DFT results

TaRu2Al(110) in P4/mmm, d_slab = 6.5 Å; DFT-r2SCAN; DOS within ~0.2 eV of E_F: 0.664 states/eV per atom
spinel cadmium aluminate in Fd-3m; DFT-PBEsol; E_form: -2.51 eV/atom [experimental value: formation enthalpy = -1917 kJ/mol (298 K, Kubaschewski's thermochemical tables)]
yttrium hafnate (Y2Hf2O7) in C2/m; DFT-PBEsol; mass density: 6.141 g/cm³; average nearest-neighbor distance ⟨d_NN⟩: 2.006 Å; cell parameter a: 6.842 Å; lattice constant b: 9.416 Å; c: 5.510 Å; conventional unit cell angle β: 99.78 degrees
In3Sb3SeTe8 in Cm; PBE+D3(BJ); average volume per atom: 30.3 A^3/atom
LuAu2In in Fm-3m, Cd substituting for In, 1 in 8; PET-OMAD-S (machine-learned potential); substitutional energy: 0.15 eV
InAlO3 in R3c; DFT-r2SCAN (remark: doubtful: it includes the strain energy of another functional's geometry); E_form: -2.50 eV/atom
Al3GaSb4 in P-43m; DFT-PBE (remark: doubtful); total (electronic + ionic) dielectric constant: 16.2
tantalum hemicarbide (Ta2C) in P-31m; DFT-PBEsol; mass density: 15.23 g/cm³; average nearest-neighbor distance ⟨d_NN⟩: 2.167 Å; cell parameter a: 5.373 Å; c: 4.892 Å; average nearest-neighbor distance around C (CN = 6): 2.170 Å [experimental value: Ta2C (P-3m1): density = 15 g/cm³]
Ba2AlAs(010) in Amm2, d_slab = 7.6 Å; DFT-PBE; DOS within ~0.2 eV of E_F: 1.013 states/eV per atom
Al2SeS, neutral Al-on-Se antisite in a sheet, 36-atom cell; PBE+D3(BJ); total spin magnetic moment of the cell: 1 μ_B; largest local magnetic moment (spin contribution): 0.072 μ_B
9R-zinc sulfide(11-20), d_slab = 3.8 Å; DFT-HSE06; IP: 6.97 eV [experimental value: ZnS (phase not stated): ionisation energy = 7.5 eV (photothreshold)]
scheelite lanthanum niobate(001), d_slab = 5.9 Å; DFT-PBE; surface energy σ: 0.59 J/m²
R-phase bismuth ferrite; r2SCANh; calculated maximum bandgap in the neighbourhood of the Fermi energy: 3.012 eV; calculated HOMO-LUMO gap: 3.012 eV; largest local magnetic moment (spin contribution): 4.085 μ_B [experimental value: ordered moment = 3.75 μB (R3c, for Fe)]
NbMoB4 in Immm; rSCAN (remark: doubtful: it includes the strain energy of another functional's geometry); mixing energy relative to NbB2 and MoB2 in the P6/mmm structure: 2.395 meV atom⁻¹
Ti2N2O(010) in Cmc21, d_slab = 6.0 Å; DFT-PBEsol; IP: 4.83 eV
TiSnSe4, freestanding sheet; DFT-r2SCAN; DOS within ~0.4 eV of E_F: 0.212 states/eV per atom
Cd3SnTe4 in P4/mmm; DFT-r2SCAN; cell parameter a: 4.362 Å; c: 12.22 Å
MoAg in P21/m; DFT-PBEsol; cell parameter a: 2.699 Å; lattice constant b: 4.087 Å; c: 5.818 Å
Pd2Ni3 in Immm; MEAM (force field); G_VRH: 62.23 GPa; Young's modulus (Voigt–Reuss–Hill average): 167.9 GPa
BaBiO2Br(100) in I4mm, d_slab = 4.1 Å; DFT-PBEsol; calculated min. direct gap: 2.717 eV
ZrTiN2 in R-3m, Va_Ti^× defect, calculated in a cell of 32 atoms; DFT-PBE; average outward breathing displacement of the defect's nearest neighbours: 0.096 Å; greatest distance moved by any host atom: 0.109 Å
CuAu-ordered Ga2SbAs in P-4m2, Al substituting for Ga, 1 in 16; DFT-r2SCAN; substitutional energy: -0.18 eV
GeSi7 in C2/m, Li_i^× defect, calculated in a cell of 32 atoms; DFT-PBE; greatest distance moved by any host atom: 0.099 Å
hexagonal germanium dioxide, In_Ge defect, dopant: In, 16.7%; PBE+D3(BJ); total spin magnetic moment of the cell: 1 μ_B; largest local magnetic moment (spin contribution): 0.192 μ_B
SnSSe in Cm, freestanding sheet, 2 ML; r2SCAN+D3(BJ); directionally averaged hole effective mass (harmonic mean): 0.372 m_e
RuCuAl4(100) in I422, d_slab = 5.9 Å; DFT-r2SCAN; DOS within ~0.2 eV of E_F: 0.597 states/eV per atom
ZrSSe in P3m1, freestanding sheet, 4 ML; HSE06@PBE; calculated E_g: 1.32 eV [experimental value: ZrSSe (P-3m1): band gap = 1.46 eV (single crystal, n-type, approximate)]
Ca2AuAgSb4 in P-4m2; DFT-PBEsol; cell parameter a: 4.428 Å; c: 9.824 Å
Al5GaSb6 in Cm, (010) surface, 13.2 Å film; DFT-r2SCAN (remark: doubtful: it includes the strain energy of another functional's geometry); surface energy σ: 0.67 J/m²
Sn2SiGe7 in Cm; DFT (LDA) (remark: doubtful: it includes the strain energy of another functional's geometry); E_form: 0.06 eV/atom
B2 RuTi(110), d_slab = 10.8 Å; DFT-PBE; DOS within ~0.2 eV of E_F: 0.667 states/eV per atom
nickel subsulfide (Ni3S2), slab cut parallel to the (10-11) plane, thickness t ≈ 8 Å; DFT (LDA); workfunction: 4.98 eV